Formula & Symmetry & System & Functional & Remark & Result & experiment \\
\hline
ordered Al1.5Ga0.5S3 & R3, no. 146 & +2.25% uniaxial deformation along [0001] & MACE-MPA-0 (machine-learned potential) & - & strain energy 3.902 meV/atom; σ_uniaxial (tensile > 0) 3.127 GPa & - \\
ordered W0.5Mo0.5O3 & - & 2D slab, +1.5% equibiaxial in-plane strain & DFT-PBE & doubtful & strain energy 6.618 meV/atom & - \\
NiAs-type MgS & - & - & GW (G₀W₀@PBE) & - & calculated lowest direct bandgap 5.054 eV & - \\
hcp Re & P63/mmc & - & TPSS & - & mean density of states in a window of roughly ±0.2 eV centred on E_F 0.841 states/eV per atom; mean Fermi velocity ⟨v_F⟩ 5.468 10⁵ m/s & - \\
ordered Al0.25In0.25Ga0.5Sb & Pm, no. 6 & - & DFT-PBE & doubtful: the k-mesh, or the interpolation on it, may be too coarse & V/N 32 Å3/atom & - \\
HfSn2S5Se & - & sheet, +1.5% biaxial strain in its plane & DFT (r2SCAN) & - & calculated energy band gap 1.1 eV & - \\
ordered Ta0.5Nb0.5As0.25P0.75 & Pmm2, no. 25 & -1.2% uniaxial deformation along [100] & DFT (r2SCAN) & doubtful: the k-mesh, or the interpolation on it, may be too coarse & mean density of states in a window of roughly ±0.2 eV centred on E_F 0.105 states/eV per atom & - \\
In3BAs4 & R3m, no. 160 & - & DFT-PBE & - & V/N 26 Å3/atom & - \\
Cd4Mg2SeS5 & P3m1 & - & MACE-MPA-0+D3(BJ) (machine-learned potential) & - & G_VRH 13.22 GPa; Hill-averaged Young's modulus 36.76 GPa; elastic stiffness constant C11 79.71 GPa; elastic stiffness constant C12 45.77 GPa; elastic stiffness constant C13 40.40 GPa; elastic stiffness constant C33 87.98 GPa & - \\
Mo3Ag & Pm-3m & - & DFT (LDA) & - & V/N 15 Å3/atom & - \\
thallium manganese cobalt bromide Tl2MnCoBr6 & P-3m1, no. 164 & ε_biax = +0.75% in the (0001) plane & PET-OMat-S (machine-learned potential) & - & V/N 31 Å3/atom & - \\
B2 RhZr & - & - & DFT-PBE & - & theoretical density 9.013 g/cm^3; average nearest-neighbour interatomic distance 2.853 angstrom; unit cell dimension a 3.295 angstrom; average Zr-site bond length (8 nearest neighbors) 2.853 angstrom & a = 3.255 Å (CsCl-type, high-temperature form) \\
Cd2AsBr & R-3m, no. 166 & - & DFT-PBE & - & heat of formation -0.3 eV/atom & - \\
Li4PCl & R-3m, no. 166 & -4.5% equibiaxial strain in (0001), other strain components zero & LDA (VWN) & - & calculated lowest direct bandgap 0.433 eV & - \\
ordered AgScTe0.5Se1.5 & Fmm2, no. 42 & - & DFT (r2SCAN) & - & wavenumber of the lowest-lying optical phonon at the Brillouin zone centre (negative if imaginary) 25.78 1/cm & - \\
zirconium titanium palladium silicide Zr2TiPdSi4 & Pm, no. 6 & ε_biax = -2.4% in the (010) plane & DFT (r2SCAN) & - & V/N 16 Å3/atom & - \\
CuAgAl intermetallic & Pmmm, no. 47 & - & DFT-PBEsol & - & theoretical density 6.281 g/cm^3; average nearest-neighbour interatomic distance 2.572 angstrom; unit cell dimension a 2.852 angstrom; b lattice parameter 4.263 angstrom; lattice constant c 4.314 angstrom; average Ag-site bond length (10 nearest neighbors) 2.631 angstrom & - \\
MgRu2 & Fd-3m & - & DFT-PBE & - & mean density of states in a window of roughly ±0.2 eV centred on E_F 1.301 states/eV per atom; spin polarization near the Fermi level 4.25 %; highest spin moment of any atom 0.438 Bohr magnetons & - \\
CuSbF4 & Cmmm, no. 65 & at p = 6 GPa & DFT-PBEsol & doubtful & b lattice parameter 6.590 angstrom; lattice constant c 3.681 angstrom; shortest Cu–neighbor distance in the first coordination shell 1.982 angstrom; longest Cu bond length in the first coordination shell 2.231 angstrom & - \\
calcium bismuth oxide CaBi2O4 & Cmcm, no. 63 & - & DFT-PBE & - & total energy with respect to the R3m structure 40.76 meV/atom & - \\
TiCo2Al2 & I4/mmm & +1% biaxial strain in the (001) plane & EAM (force field) & - & strain energy 0.490 meV/atom; ⟨σ_∥⟩ (tension positive) 0.480 GPa & - \\
ordered Mg0.4Zn0.6O & Cm, no. 8 & ε_biax = -2.4% in the (001) plane & DFT (r2SCAN) & - & calculated energy band gap 2.1 eV & Mg0.4Zn0.6O (alloy, wurtzite, P63mc): optical gap = 4.35 eV (film, 298 K, approximate, excitonic absorption edge, barrier layers, optical transmittance) \\
potassium bismuth fluoride KBiF4 & R-3m, no. 166 & - & DFT (r2SCAN) & doubtful & conduction-band effective mass 1.33 m_0 & - \\
CuCoAl intermetallic & Pmmm, no. 47 & - & DFT-PBEsol & - & wavenumber of the lowest-lying optical phonon at the Brillouin zone centre (negative if imaginary) 117.5 1/cm & - \\
high-temperature clinoenstatite (MgSiO3) & C2/c & - & DFT (LDA) & - & minimum pair distance r_min around Mg sites 1.982 angstrom & - \\
chalcopyrite CdSnP2 & I-42d & - & DFT-PBE & - & V/N 27 Å3/atom & - \\
PbCaTi2O6 & R3m & - & DFT-PBEsol & - & unit cell dimension a 5.497 angstrom; lattice constant c 13.66 angstrom; theoretical density 6.120 g/cm^3; average nearest-neighbour interatomic distance 1.989 angstrom; shortest O–neighbor distance in the first coordination shell 1.866 angstrom; longest O bond length in the first coordination shell 2.058 angstrom & - \\
tungsten molybdenum oxide W2MoO9 & Cmmm, no. 65 & ε_biax = -0.8% in the (100) plane & DFT-PBE & - & strain energy 3.146 meV/atom; ⟨σ_∥⟩ (tension positive) -3.823 GPa & - \\
lanthanum niobium oxide LaNbO4 & P-4m2, no. 115 & - & MACE-MPA-0 (machine-learned potential) & without LO-TO splitting & highest optical phonon frequency at Γ 618 1/cm & LaNbO4 (monoclinic fergusonite, C2/c): highest zone-centre phonon = 803.4 cm⁻¹ (powder, 300 K, Raman spectroscopy) \\
HfZrRe2Si2 & P-62m & - & SevenNet-0 (machine-learned potential) & - & K_0 199 GPa & - \\
Pt6SnSi2 & P-62m & - & optB88-vdW & - & mean density of states in a window of roughly ±0.2 eV centred on E_F 0.203 states/eV per atom & - \\
InSbTe3 & - & 2D slab, -2% uniaxial strain along the shortest lattice vector & PET-MAD-S 1.6 (machine-learned potential) & doubtful: the cells may differ in a second way, such as a distortion that only some of them made, so their differences needn't come from the stated change & strain energy -3.402 meV/atom; in-plane uniaxial stress (+ tensile, − compressive) -0.033 N/m & - \\